First-principles data

At the vdW-DF-C09 level, wurtzite cadmium sulphide (under uniaxial strain of -1% in the [11-20] direction) shows a theoretical band gap of 1.20 eV. Experimentally, unstrained CdS (P63mc) has a band gap of 2.4 eV (bulk).

At the mBEEF level, LaInCu2O4 (P-3m1) shows a mean electron mass of 0.49 electron masses.

According to r2SCAN, rhombohedral Ga₇P₃As₃Sb (R3m) (under uniaxial strain of +2.4% in the [0001] direction) (remark: without LO-TO splitting) has a top optical phonon of 361 cm⁻¹.

At the r2SCAN level, cubic ordered K₁.₅Li₀.₅O (Pn-3m) shows an energy of formation of -1.14 eV per atom.

According to LDA, tetragonal ordered Cd₀.₂₅Zn₀.₇₅Se (P-4m2) has a lowest optical phonon at the zone centre (negative if imaginary) of 43.19 cm⁻¹.

According to r2SCAN, orthorhombic ZrV₅ (Cmmm) has a density of states within about 0.2 eV of the Fermi level of 1.700 states/eV per atom, a Drude plasma energy (mean over directions) of 5.079 eV and a resistivity times mean free path, ρλ (mean over directions) of 5.782 10⁻¹⁶ Ω m².

At the MACE-MPA-0 (machine-learned potential) level, cubic RuPtGaAl (F-43m) shows a shear modulus (Hill average) of 60.69 GPa, a Young's modulus (Hill average) of 167.0 GPa, an elastic constant C11 of 271.0 GPa, an elastic constant C12 of 199.9 GPa, an elastic constant C44 of 86.84 GPa and a Poisson's ratio (Hill average) of 0.376.

According to PBEsol, rhombohedral LaZnAuAg (R3m) has a bulk modulus of 78 GPa.

At the r2SCAN level, trigonal SrCd₂Bi₂ (P-3m1) shows a density of states within about 0.2 eV of the Fermi level of 0.048 states/eV per atom.

At the r2SCAN level, monoclinic Hf₂W (C2/m) shows a lowest optical phonon at the zone centre (negative if imaginary) of 65.02 cm⁻¹.

At the PBEsol level, tetragonal RaAu₂I₆ (I4/mmm) shows a volume of 36.5 Å³ per atom.

According to PET-OMat-S (machine-learned potential), tetragonal Mg₂BC₂ (I4/mmm) has a volume of 11.7 Å³ per atom.

At the LDA level, orthorhombic Hf₃TaC₂N₂ (Cmmm) shows a volume of 11.3 Å³ per atom.

According to TM, orthorhombic InAl₃P₃As (Pmm2) (biaxial ε_∥ = +0.75%, (001) plane) has a volume of 22.1 Å³ per atom.

At the evGW0@r2SCAN level, tetragonal Cu₂InGaTe₄ (I-4) shows a theoretical band gap of 1.58 eV. Experiment gives Cu2InGaTe4 (alloy, I-42d) a band gap of 1.27 eV (film, optical absorption).

According to PBEsol, orthorhombic Ag₃CuAu₂Sn₂ (Amm2) has a lowest optical phonon at the zone centre (negative if imaginary) of 31.32 cm⁻¹.

According to LAK, cubic Ac₄SeS₃Cl₄ (P-43m) (remark: doubtful: it includes the strain energy of another functional's geometry) has an energy of formation of -2.72 eV per atom.

At the HSE06 level, tetragonal Nb₇Cu (P4/mmm) shows an energy of formation of 0.05 eV per atom.

At the PBEsol level, tetragonal HfZrCo₂As₂ (P-4m2) (fixed HfZrIr₂As₂ cell) shows a lowest optical phonon at the zone centre (negative if imaginary) of 99.16 cm⁻¹.

At the GW (G0W0@PBE) level, hexagonal NaClF₂ (P6₃/mmc) shows a theoretical band gap of 6.77 eV.

According to LDA, monoclinic Hf₂ZrSSe₅ (Cm) (+2% (001) biaxial strain, out-of-plane dimension fixed) has a theoretical band gap of 0.56 eV.

According to MS2, CsRbK2Au2P2 (Pm) has a mean electron mass of 0.30 electron masses.

At the r2SCAN+SOC level, cubic Hf₂LiGa (Fm-3m) (fixed Hf₂CuGa cell) shows a density of states within about 0.2 eV of the Fermi level of 0.473 states/eV per atom and a mean Fermi velocity of 3.480 10⁵ m/s.

According to MVS, lithium niobate-type magnesium metatitanate (remark: doubtful) has a mean electron mass of 1.95 electron masses.

According to LDA, tetragonal TaRh₃Zn₂ (P4/mmm) (remark: doubtful: it includes the strain energy of another functional's geometry) has an energy of formation of -0.48 eV per atom.

According to MVS, K5AuO2Se (P4/mmm) (remark: doubtful) has a hole mass (harmonic mean over directions) of 2.470 m_e.

At the r2SCAN+rVV10 level, rhombohedral SnBi₂Se₂Te₂ (R3m) (remark: without LO-TO splitting) shows a top optical phonon of 170 cm⁻¹.

According to PBEsol, rhombohedral FeScF₆ (R-3) (fixed FeAuF₆ cell) has a net moment of 0.62 μB per atom.

According to HISS+SOC, rhombohedral IrB₄ (R-3m) (fixed NiB₄ cell) has a density of states within about 0.2 eV of the Fermi level of 0.265 states/eV per atom.

At the HSE06 level, triclinic Sr₄ZrPb₃O₁₂ (P-1) shows a theoretical band gap of 2.29 eV.

At the PBEsol level, orthorhombic Rh₂CdPb₃ (Fmmm) (remark: without LO-TO splitting) shows a top optical phonon of 179 cm⁻¹.

At the r2SCAN+D3(BJ)-ATM level, rhombohedral Zr₂In₂N (R-3m) shows a density of states within about 0.2 eV of the Fermi level of 0.432 states/eV per atom.